MS0 gives a substitutional Mo impurity at the Hf site (3-fold site) in hexagonal Hf3C2Si in No. 194 (1 in 18) a density of states within about 0.4 eV of the Fermi level of 0.275 states/eV per atom.
HSE06 hybrid DFT gives triclinic Nb4Ru in No. 2 a density of states within about 0.4 eV of the Fermi level of 0.599 states/eV per atom.
DFT (PBEsol) gives a neutral Ni vacancy (8-fold site) in hexagonal YNi4Ga6 in No. 187 (33-atom cell, from the pure elements) a defect formation energy of 1.32 eV.
DFT (PBEsol) predicts that the (111) surface of L12 ZrPt3 in Pm-3m (6.9 Å film) has a density of states within about 0.2 eV of the Fermi level of 0.663 states/eV per atom.
r2SCAN meta-GGA gives open-framework Si (Si24) in Cmcm a lattice constant a of 3.832 Å, a lattice constant b of 10.72 Å and a lattice constant c of 12.69 Å. When it is measured, a = 3.815, b = 10.684, c = 12.628 Å (single crystal, 100 K, single-crystal X-ray diffraction, on the paper's own axes).
rVV10 predicts that a two-dimensional crystal of trigonal YInSe3 in No. 156 (1 layer) (remark: doubtful) has an ionization energy of 6.74 eV.
r2SCAN meta-GGA gives the (10-10) surface of SrPdIn in P-62m (13.0 Å film) a surface energy of 0.80 J/m2.
TM gives orthorhombic RhCuAl2 in No. 67 a density of states within about 0.4 eV of the Fermi level of 0.119 states/eV per atom.